r²SCAN gives rhombohedral Hf2ZnN (R-3m) (+1.2% biaxial strain in the (0001) plane) a calculated VBM–CBM gap of 0.00 eV.
TPSS predicts that tetragonal ScZn2Ga (P4/mmm) has a near-Fermi-level density of states (DOS, window half-width ≈ 0.2 eV) of 0.565 states/eV per atom and an average Fermi velocity of 5.845 10⁵ m/s.
HSE gives trigonal PdAuPtSn2 (P3m1) (on the lattice of PdAuNiSn2) a lowest optical-branch frequency at the BZ center (negative for an imaginary mode) of 52.19 cm^-1.
DD-RSH-CAM predicts that orthorhombic GaAlBSb3 (C222_1) has a calculated VBM–CBM gap of 0.97 eV.
WC gives RuGa2 (Fddd) (at 9 GPa) a calculated VBM–CBM gap of 0.16 eV. When RuGa2 (Fddd) at ambient pressure is measured, the band gap is 0.42 eV.
DFT-LDA predicts that monoclinic Pd3Pt5B4 (Cm) (remark: doubtful: it includes the strain energy of another functional's geometry) has a formation energy from the elements of -0.27 eV/atom.
MACE-MPA-0 (machine-learned potential) gives Ag2ZnGeTe4 (I-4) a Voigt–Reuss–Hill shear modulus of 12.65 GPa, a Young's modulus (Voigt–Reuss–Hill average) of 34.02 GPa, an elastic tensor component C11 of 48.56 GPa, an elastic tensor component C12 of 31.73 GPa, an elastic tensor component C13 of 31.26 GPa and an elastic tensor component C33 of 43.11 GPa.
DFT-LDA gives monoclinic MoRu (P2_1/m) (remark: doubtful) an average Fermi velocity of 4.260 10⁵ m/s.
r2SCANh gives tetragonal CdZn3O4 (P-4m2) (-1% uniaxial strain along [001]) a calculated smallest direct gap of 1.510 eV. In experiments on CdZn3O4 (alloy, P63mc), the band gap is 2.46 eV (film, near-band-edge luminescence).
HSE predicts that TiGeO4 (I-4m2) (on the lattice of TiSnO4) has a calculated smallest direct gap of 3.830 eV.
r2SCAN+D3(BJ)-ATM predicts that monoclinic MgCd3S3Se (Pm) has a reciprocal of the direction-averaged inverse hole effective mass of 0.451 m_0.
HSE predicts that triclinic Sn2Pb3GeTe6 (P1) has a calculated VBM–CBM gap of 0.93 eV.
SevenNet-l3i5 (machine-learned potential) gives tetragonal Ba2In2O5 (I-42m) a formation energy from the elements of -2.00 eV/atom.
r²SCAN gives trigonal KScSe2 (P-3m1) a formation energy from the elements of -1.86 eV/atom.
MACE-MPA-0 (machine-learned potential) gives rhombohedral Ni3Si2 (R-3m) a volume of 12.3 A^3/atom.
SCAN+rVV10 predicts that trigonal SnTe2 (P-3m1) (remark: doubtful: it relaxed to a cell whose proportions differ from the given one's by over 8%) has a volume of 30.4 A^3/atom.
WC predicts that cubic Tl3TaTe4 (I-43m) has an effective mass of electrons of 0.58 m_0.
rSCAN predicts that orthorhombic Al2B3N5 (Imm2) (at 6 GPa) has a calculated smallest direct gap of 3.837 eV.
r²SCAN predicts that rhombohedral YAl2InO6 (R-3) has an effective mass of electrons of 0.40 m_0.
GGA-PBEsol predicts that monoclinic CdZn3Hg2S5Se (Cm) (+3.6% biaxial strain in the (001) plane, other dimensions held) has a calculated VBM–CBM gap of 0.30 eV.
r²SCAN predicts that orthorhombic Ba2Ni2SnSbGe4 (Amm2) (on the lattice of Ba2Pt2SnSbGe4) has a lowest optical-branch frequency at the BZ center (negative for an imaginary mode) of 61.58 cm^-1.
GGA-PBEsol gives hexagonal Ti2In (P6_3/mmc) a lowest optical-branch frequency at the BZ center (negative for an imaginary mode) of 46.80 cm^-1.
DFT-LDA predicts that tetragonal MgScNO (P4/mmm) has a volume of 10.2 A^3/atom.
r²SCAN gives MgCaO2 (R-3m) a density of 3.484 g/cc, a mean nearest-neighbour (NN) spacing of 2.222 Å, a lattice parameter a of 3.187 Å, a unit-cell parameter c of 15.67 Å and a mean bond length between the Ca site and its 6 nearest neighbours of 2.332 Å.
WC gives orthorhombic BiInSb2S6 (Imm2) (remark: doubtful: it relaxed to a cell whose proportions differ from the given one's by over 8%) a formation energy from the elements of -0.17 eV/atom.
r²SCAN gives trigonal SrMgCu2Ga2 (P-3m1) (on the lattice of SrMgAu2Ga2) a near-Fermi-level density of states (DOS, window half-width ≈ 0.2 eV) of 0.351 states/eV per atom, a direction-averaged Drude plasma frequency of 4.945 eV, an intraband plasma frequency ωp (E ∥ ab) of 5.920 eV, a ħω_p,c of 1.804 eV, an orientationally averaged ρλ figure of merit of 15.89 10⁻¹⁶ Ω m² and a ρ0λ within the basal plane of 11.47 10⁻¹⁶ Ω m².
GGA-PBEsol predicts that orthorhombic TiMo (Cmme) has a lowest optical-branch frequency at the BZ center (negative for an imaginary mode) of 74.88 cm^-1.
rVV10 gives trigonal HfV2S4Se2 (P-3m1) (on the lattice of TiV2S4Se2) a magnetic moment per atom of 0.20 Bohr magnetons per atom.
HSE gives orthorhombic IrGe2 (Pnnm) a volume of 17.0 A^3/atom.
LAK predicts that tetragonal Ru2Ni2GeSi (P4mm) has a magnetic moment per atom of 0.60 Bohr magnetons per atom.
r²SCAN gives triclinic CuPbAsO4 (P-1) (+1.5% biaxial strain in the (001) plane, other dimensions held) an εs of 13.6.
AM05 gives Al2Se5 (I4/m) a lowest optical-branch frequency at the BZ center (negative for an imaginary mode) of 99.99 cm^-1, a one-third of the trace of the high-frequency dielectric tensor of 9.501, a zero-frequency electronic refractive index (directional average) of 3.082 and an optical birefringence (extraordinary minus ordinary) of -0.749.